Simulation summary

formula, space group, system, expt., theory, V/N [Å3/atom]
ordered Hg₀.₅Zn₀.₅Te, "R3m, No. 160", -, -, WC, 30.8
Pb₂SiSe₄, "P2₁/c, No. 14", uniaxial strain ∥ [001]: +2%, unstrained Pb2SiSe4 (P21/c): volume 27.97 Å³/atom (diffraction), DFT-PBE, 31.3
delta′-NbN, -, starting prototype: NiAs, volume 10.55 Å³/atom (diffraction), DFT-PBEsol, 10.6
Al₂NP, "R3m, No. 160", (0001)-plane biaxial strain: +2.4%, -, DFT-PBEsol, 15.5